crystal; symmetry; system; lab value; method; volume [Å3/atom]
CoPd; R-3m; -1.5% uniaxial strain along [0001]; -; MACE-MPA-0 (machine-learned potential); 13.4
C14 ScFe2; P63/mmc; -2% biaxial strain in the (10-10) plane; unstrained ScFe2 (Fd-3m): volume = 14.53 Å³/atom (diffraction); PBEsol; 13.0
LiAsZr2O6; P4/mmm; -; -; MACE-MPA-0 (machine-learned potential); 14.1
Pb2FeNbO6; P4/mmm; -; -; r²SCAN+rVV10; 12.7
LuNbP2I2; Pm; +4.5% biaxial strain in the (100) plane; -; MACE-MPA-0+D3(BJ) (machine-learned potential); 30.2
SiO2; P41212; at 4 GPa; SiO2 (P41212) at ambient pressure: volume = 14.11 Å³/atom (10 K, diffraction); BKS (force field); 11.8
Cd3ZnSe2Te2; Cm; -; -; PET-OMat-S+D3(BJ) (machine-learned potential); 29.9
Na2Hf3Cl8; R3m; +4.5% biaxial strain in the (11-20) plane; -; r2SCAN; 24.4